Calculated properties

With LDA, we obtain for Sc₂LaAlO₆ (R3, no. 146) a calculated smallest direct gap of 4.205 eV.
With HSE06@PBE, we obtain for HfSn₂GeO₈ (Cmm2, no. 35) a calculated smallest direct gap of 3.643 eV.
With HSE06@PBE, we obtain for wurtzite AlP a calculated smallest direct gap of 3.227 eV. Experiment gives AlP (F-43m) a smallest direct gap of 3.62 eV (experimental value from Madelung's handbook).
Calculations on SiO2 (P6422) with GLLB-SC yield a calculated smallest direct gap of 9.851 eV. As measured, SiO2 (P42/mnm) has an optical gap of 8.75 eV (single crystal, 290 K, optical absorption threshold).